{"compound": "Mg₅Cd₂O₇", "space_group": "#139", "system": "(001)-plane biaxial strain: -1.5%", "method": "DFT-PBE", "volume [Å³ per atom]": 11}
{"compound": "BiNbO4", "space_group": "Cmmm", "system": "at 8 GPa", "expt.": "BiNbO4 (P-1) at ambient pressure: volume = 13.55 Å³/atom (diffraction)", "method": "DFT-PBEsol", "volume [Å³ per atom]": 13}
{"compound": "Cu", "expt.": "volume = 11.49 Å³/atom (180 K, diffraction)", "method": "revTPSS", "volume [Å³ per atom]": 11}
{"compound": "ScSn2BiO6", "space_group": "Imm2", "system": "-4.5% biaxial strain in the (001) plane", "method": "DFT-PBE", "volume [Å³ per atom]": 16}
{"compound": "Ni₄SiGe₃", "space_group": "#31", "method": "DFT (LDA)", "volume [Å³ per atom]": 12}
{"compound": "SrNi₂Ta₂O₉", "space_group": "#36", "method": "PBE+U", "volume [Å³ per atom]": 13}
{"compound": "AgZn₃", "space_group": "#187", "system": "(0001)-plane biaxial strain: +1.2%", "method": "PBE+D4", "volume [Å³ per atom]": 15}
{"compound": "Ti₂AuCu", "space_group": "#99", "method": "MACE-MPA-0 (machine-learned potential)", "volume [Å³ per atom]": 16}
{"compound": "BaPbSr₂Hf₄O₁₂", "space_group": "#139", "system": "at 5 gigapascals", "method": "PET-MAD-S 1.6+D3(BJ) (machine-learned potential)", "volume [Å³ per atom]": 14}
{"compound": "BC8 Si", "expt.": "volume = 18.26 Å³/atom (diffraction)", "method": "vdW-DF-C09", "volume [Å³ per atom]": 19}
{"compound": "Al₃Nb₃C₄", "space_group": "#156", "system": "at 5 gigapascals", "method": "DFT (r2SCAN)", "volume [Å³ per atom]": 12}
{"compound": "TiHfCN", "space_group": "R-3m", "method": "PET-OMAD-S (machine-learned potential)", "volume [Å³ per atom]": 11}
{"compound": "Sr₂HfTiO₆", "space_group": "#38", "system": "(001)-plane biaxial strain: -2%", "method": "DFT-PBE", "volume [Å³ per atom]": 13}
{"compound": "double perovskite MgLa₂TiO₆", "system": "(001)-plane biaxial strain: -1.5%", "expt.": "unstrained MgLa2TiO6 (P21/c): volume = 12.10 Å³/atom (diffraction)", "method": "PET-MAD-S 1.6 (machine-learned potential)", "volume [Å³ per atom]": 12}
{"compound": "CoNi3Si8", "space_group": "C2/m", "system": "+0.5% uniaxial strain along [010]", "method": "GFN1-xTB (tight binding)", "volume [Å³ per atom]": 15}
{"compound": "W₂S₃Se", "space_group": "#11", "method": "r2SCAN+D3(BJ)", "volume [Å³ per atom]": 19}
{"compound": "Y₄Pd₄AlBi", "space_group": "#83", "system": "under uniaxial strain of -3% in the [100] direction", "method": "PW91", "volume [Å³ per atom]": 22}
{"compound": "BaSrTi₂O₆", "space_group": "#160", "system": "(0001)-plane biaxial strain: -2.4%", "method": "DFT-PBE", "volume [Å³ per atom]": 12}
{"compound": "SnSi₂O₆", "space_group": "#5", "method": "rigid-ion Morse (force field)", "volume [Å³ per atom]": 15}
{"compound": "PbHfO₃", "space_group": "#87", "system": "(001)-plane biaxial strain: +2%", "expt.": "unstrained PbHfO3 (Pbam): volume = 13.97 Å³/atom (diffraction)", "method": "MACE-MPA-0 (machine-learned potential)", "volume [Å³ per atom]": 18}
{"compound": "VTaC2", "space_group": "P-6m2", "method": "MACE-MPA-0 (machine-learned potential)", "volume [Å³ per atom]": 10}
{"compound": "HfZrTi₂O₈", "space_group": "#35", "system": "under uniaxial strain of +1% in the [100] direction", "method": "AM05", "volume [Å³ per atom]": 12}
{"compound": "In₂AlSb₃", "space_group": "#156", "method": "DFT (LDA)", "volume [Å³ per atom]": 32}
{"compound": "BaSrRu₂O₆", "space_group": "#123", "system": "under uniaxial strain of -2% in the [110] direction", "method": "DFT-PBE", "volume [Å³ per atom]": 13}
{"compound": "SrPbH₄", "space_group": "#129", "method": "r2SCAN+D3(BJ)", "volume [Å³ per atom]": 15}
{"compound": "cubic TiS₂", "system": "at 8 gigapascals", "expt.": "TiS2 (C2/m) at ambient pressure: volume = 39.12 Å³/atom (diffraction)", "method": "PET-OMAD-S (machine-learned potential)", "volume [Å³ per atom]": 16}
{"compound": "TiTaCoAl", "space_group": "Pmmm", "method": "PET-OMat-S (machine-learned potential)", "volume [Å³ per atom]": 15}
{"compound": "SiO2", "space_group": "Cc", "expt.": "volume = 14.74 Å³/atom (diffraction)", "method": "Tersoff (force field)", "volume [Å³ per atom]": 16}
{"compound": "YCoGa₅", "space_group": "#123", "method": "DFT-PBE", "volume [Å³ per atom]": 17}
{"compound": "Pd₂Ni₂SiGe₃", "space_group": "#6", "method": "DFT (r2SCAN)", "volume [Å³ per atom]": 14}
{"compound": "AuScCl₄", "space_group": "#12", "method": "PET-OMat-S+D3(BJ) (machine-learned potential)", "volume [Å³ per atom]": 26}
{"compound": "Ge₃SSe₂", "space_group": "#164", "method": "DFT-PBE", "volume [Å³ per atom]": 22}